Simulation summary

| Formula | Space group | System | Functional | Atomic volume [Å³/atom] | experiment |
|---|---|---|---|---|---|
| tetragonal NbTlO₃ | P4mm, #99 | - | r2SCAN+rVV10 | 15.2 | - |
| tetragonal BaLi₂As₂ | I4/mmm, #139 | - | r2SCAN+rVV10 | 21.7 | - |
| orthorhombic BiPdK | Cmcm, #63 | - | r2SCAN+rVV10 | 27.4 | - |
| trigonal AuSe₂ | P-3m1, #164 | - | r2SCAN+rVV10 | 20.6 | - |
| orthorhombic Ir₂Te₂IBr | Pmm2, #25 | - | r2SCAN+rVV10 | 26.9 | - |
| monoclinic AcBa₂N₂I | Pc, #7 | ISPIN = 1 | r2SCAN+rVV10 | 27.4 | - |
| trigonal ScBe₃AgS₅ | P3m1, #156 | - | r²SCAN | 16.9 | - |
| PdPt2S6 | P3m1 | - | r2SCAN+rVV10 | 19.0 | - |
| RbKPdTe2 | Imm2 | - | r2SCAN+rVV10 | 35.5 | - |
| beta-Ga₂Se₃ | Cc, #9 | - | HSE | 25.5 | volume 24.56 Å³/atom (diffraction) |
| CaBiI | P4/nmm | - | r2SCAN+rVV10 | 32.2 | - |
| rhombohedral NbC | R-3m, #166 | - | r²SCAN | 11.6 | NbC (Fm-3m): volume 11.16 Å³/atom (diffraction) |
| Mg2SnS4 | I4/mmm | - | r²SCAN | 20.2 | - |
| rhombohedral K₂PdO₆H₆ | R-3, #148 | - | r2SCAN+rVV10 | 9.7 | - |
| trigonal Mg₂CaN₂ | P-3m1, #164 | - | vdW-DF3-opt2 | 13.1 | - |
| orthorhombic SnPb₂F₆ | Aem2, #39 | - | r2SCAN+rVV10 | 16.4 | - |